We ran AM05 on AlBN$_2$ (No. 156) and found that its orientationally averaged electronic relative permittivity ε$_r$,∞ is 4.946, its mean long-wavelength refractive index is 2.224 and its Δn (n$_e$ − n$_o$) is -0.002. When trigonal Zn₂Be₂SeSTe₂ (P3m1, no. 156) is calculated with PET-OMat-S (machine-learned potential) (remark: without LO-TO splitting), the ω$_{max}$(Γ) is 489 cm-1. When Au$_2$O$_3$I (No. 166) (P = 12 GPa) is calculated with GGA-PBEsol, the ΔV/V is -12.91 %. When BiTaSe$_4$ (No. 187) (+1.5% (0001) biaxial strain) is calculated with PBE+D3(BJ), the density of states within about 0.2 eV of the Fermi energy is 0.767 states/eV per atom, the strain-induced change in total energy is 3.968 meV atom⁻¹ and the half-trace of the in-plane stress tensor (compression negative) is 1.763 GPa. When HfTiO4 (I-4m2) (+2% biaxial strain in the (001) plane) is calculated with GGA-PBEsol, the lattice strain Δd/d$_0$ of the (001) planes is -2.505 %. When SnGeSe$_2$ (No. 166) (-0.5% (0001) biaxial strain) is calculated with r2SCAN meta-GGA, the volume per atom is 24.5 Å³ per atom. We ran PBE+U on InFe3Ga2O9 (Cmcm) and found that its magnetic moment is 0.00 μ_B/atom. We ran PBE+D3(BJ) on FeNbS$_4$ (No. 187) and found that its magnetic moment is 0.24 μ_B/atom. We ran r2SCAN meta-GGA on fcc platinum and found that its density of states within about 0.2 eV of the Fermi energy is 1.737 states/eV per atom, its mean carrier speed at the Fermi energy is 4.387 10⁵ m/s, its VRH shear modulus G is 49.89 GPa, its VRH-averaged elastic modulus E is 141.1 GPa, its elastic constant C$_{11}$ is 330.3 GPa and its elastic constant C$_{12}$ is 244.0 GPa. In the lab, it shows a shear modulus of 63 GPa, a Young's modulus of 173 GPa (fcc), a C11 of 347 GPa (cubic, single crystal, 298 K) and a C12 of 251 GPa (cubic, single crystal, 298 K). When Cs2Au2Br5I (Fmm2) is calculated with GGA-PBEsol, the harmonic average of the effective mass of holes over crystal directions is 0.200 m_0. When Al$_2$PSb (No. 160) is calculated with GGA-PBE (remark: without LO-TO splitting), the ω$_{max}$(Γ) is 405 cm-1. When AlBP2 (P3m1) is calculated with revPBE, the calculated lowest direct bandgap is 1.174 eV. We ran PBEsol+D3(BJ) on lanthanum aluminum oxide (LaAlO$_3$) (No. 74) (remark: doubtful: it includes the strain energy of another functional's geometry) and found that its formation energy from the elements is -3.47 eV/atom. Measurements on La2Al2O6 (R-3c) find a formation enthalpy of -3588 kJ/mol (298 K). When Sc$_3$Nb$_3$Ni$_{10}$B$_4$ (No. 38) is calculated with GGA-PBE, the a-axis lattice constant is 2.922 Å, the b lattice parameter is 13.12 Å and the length of lattice vector c is 12.78 Å. When CdHgTe$_2$ (No. 156) (uniaxial strain ε = -1.2% along [1$\bar{1}$00]) is calculated with GGA-PBE, the volume per atom is 36.5 Å³ per atom. When InGaAlP$_3$ (No. 44) is calculated with r2SCAN meta-GGA, the harmonic average of the effective mass of holes over crystal directions is 0.266 m_0. We ran GGA-PBEsol on Ge$_5$C$_3$ (No. 8) (+3% (001) biaxial strain) (remark: doubtful) and found that its strain-induced change in total energy is 15.66 meV atom⁻¹. When NbSiC$_2$ (No. 160) is calculated with GGA-PBE, the volume per atom is 12.4 Å³ per atom. We ran GGA-PBE on scheelite-type sodium perrhenate (remark: doubtful) and found that its mean nearest-neighbour distance is 1.877 Å. When CdZnSSe (P3m1) (-1.6% uniaxial strain along [0001]) is calculated with DFT-LDA (remark: without LO-TO splitting), the ω$_{max}$(Γ) is 290 cm-1. We ran GGA-PBE on VW (No. 65) and found that its lowest optical phonon frequency at Γ (imaginary shown as negative) is 208.2 cm-1. We ran GGA-PBE on TaNb (No. 65) and found that its DOS at E$_F$ is 1.426 states/eV per atom, its mean carrier speed at the Fermi energy is 5.339 10⁵ m/s, its VRH shear modulus G is 51.98 GPa, its VRH-averaged elastic modulus E is 142.4 GPa, its ν$_H$ is 0.370 and its speed of sound (longitudinal, polycrystalline) is 4.495 km s⁻¹. We ran PET-MAD-S 1.6 (machine-learned potential) on Zn$_2$HfSnN$_4$ (No. 7) and found that its volume per atom is 13.4 Å³ per atom. When wolframite nickel(II) tungstate (uniaxial strain ε = +2% along [100]) is calculated with r2SCAN meta-GGA (remark: not the ground state; without LO-TO splitting), the ω$_{max}$(Γ) is 869 cm-1. Experiment gives unstrained NiWO4 (wolframite, monoclinic, P2/c) a highest zone-centre phonon of 891 cm⁻¹ (powder, Raman).